Simulation summary

rVV10 run on Sn3S3Se2Te in #146 finished: single-crystal elastic constant C33 = 32.03 GPa, single-crystal elastic constant C44 = 8.51 GPa, VRH Poisson's ratio = 0.296
DFT (LDA) run on Al4Ti in #87 finished: average DOS within approximately ±0.2 eV of the Fermi level = 0.632 states/eV per atom
DFT-HSE06 run on tungsten dioxide in #225, -0.5% isotropic strain within the (001) plane finished: mean atomic volume = 10.0 Å3/atom [experiment: unstrained WO2 (P21/c): volume 11.09 Å³/atom (diffraction)]
vdW-DF3-opt1 run on AuPSe2 in #1 finished: mean atomic volume = 23.2 Å3/atom
DFT (LDA) run on TlYTeS in #12 (remark: doubtful: it includes the strain energy of another functional's geometry) finished: excess enthalpy over a mechanical mixture of R-3m YTlTe2 and R-3m YTlS2 = 4.222 meV per atom
DFT-PBEsol run on Zn4Mg3S5Se2 in #160 finished: polarization-averaged long-wavelength refractive index = 2.336
GFN1-xTB (tight binding) run on GeSi3 in #160 finished: calculated bandgap energy = 0.33 eV
DFT-PBEsol run on MgHgC4N4S4 in #82 finished: K0 = 5 GPa
DFT-PBEsol run on SnCd4SiO8 in #82, at the lattice parameters of Zn4SnSiO8 finished: lowest Γ-point phonon frequency excluding acoustic modes (imaginary reported as negative) = 19.39 cm⁻¹
DFT-PBEsol run on double perovskite barium magnesium tungstate in #225 finished: calculated minimum vertical band gap = 2.923 eV
DFT-r2SCAN run on Mg2Cd2HgTe5 in R3m, at 4.5 GPa finished: mean atomic volume = 31.6 Å3/atom
DFT-r2SCAN run on Al7GaP8 in #156 finished: mean atomic volume = 20.5 Å3/atom
DFT-r2SCAN run on RuLi3 in #194 finished: calculated bandgap energy = 0.00 eV
DFT-PBEsol run on Li3NaCl2I2 in #5 finished: me* = 0.39 m0
DFT-PBEsol run on Ga7Zn in #225 finished: average DOS within approximately ±0.2 eV of the Fermi level = 0.382 states/eV per atom
DFT-PBEsol run on VFePtPd in I-4m2 (remark: doubtful) finished: single-crystal elastic constant C12 = 207.0 GPa, single-crystal elastic constant C13 = 166.8 GPa, single-crystal elastic constant C33 = 304.8 GPa, single-crystal elastic constant C44 = 141.7 GPa, maximum local spin moment = 2.486 Bohr magnetons, VRH Poisson's ratio = 0.308
SCAN run on SrCu2GeP in I4mm, on the lattice of SrPd2GeP finished: calculated bandgap energy = 0.00 eV
HISS run on W3TaHf4Si4 in #121 finished: calculated bandgap energy = 0.00 eV
DFT-r2SCAN run on BaLi2Se2 in #164 finished: directional harmonic mean hole mass ⟨1/mh*⟩⁻¹ = 0.602 m0
DFT-HSE06 run on GaHg2CuTeS3 in #1 finished: directional harmonic mean hole mass ⟨1/mh*⟩⁻¹ = 0.274 m0, excess enthalpy over a mechanical mixture of I-4 CuHg2GaTe4 and I-4 CuHg2GaS4 = 25.18 meV per atom
Stillinger-Weber (force field) run on ZnHg3SeTe3 in R3m finished: mean atomic volume = 30.8 Å3/atom
PET-OMat-S (machine-learned potential) run on ZnRu2W in #225, at p = 5 GPa (remark: without LO-TO splitting) finished: maximum zone-center phonon frequency (no LO-TO splitting) = 244 cm⁻¹
r²SCAN+D3(BJ) run on Mo2TiSe6 in #156, -0.5% isotropic strain within the (0001) plane finished: mean atomic volume = 20.7 Å3/atom
DFT-r2SCAN run on Y5SbP4 in #71 (remark: without LO-TO splitting) finished: maximum zone-center phonon frequency (no LO-TO splitting) = 307 cm⁻¹
PET-MAD-S 1.6 (machine-learned potential) run on scheelite SrWO4 in I41/a finished: mean atomic volume = 14.6 Å3/atom
DFT-r2SCAN run on Na2K2SeTe in #99 finished: mean atomic volume = 31.8 Å3/atom
BEEF-vdW run on NbWS2Se2 in #187 finished: E_form = -0.78 eV/atom
RPA@r²SCAN run on Ru3Ni in P-6m2 finished: E_form = 0.06 eV/atom
PET-MAD-S 1.6 (machine-learned potential) run on AlGa2P2As in #156, +2.4% isotropic strain within the (0001) plane finished: energy relative to the unstrained structure = 12.41 meV per atom, average in-plane stress (σxx + σyy)/2 (tensile > 0) = 3.785 GPa
DFT-r2SCAN run on 33R-silicon carbide, +1.5% isotropic strain within the (0001) plane finished: mean atomic volume = 10.6 Å3/atom [experiment: unstrained SiC (P3m1): volume 10.34 Å³/atom (diffraction)]
DFT-HSE06 run on NaYW2O8 in I-4, on the lattice of NaBiW2O8 finished: lowest Γ-point phonon frequency excluding acoustic modes (imaginary reported as negative) = 85.99 cm⁻¹
r²SCAN-L run on Sn2HfGeP4 in Cm finished: calculated bandgap energy = 0.60 eV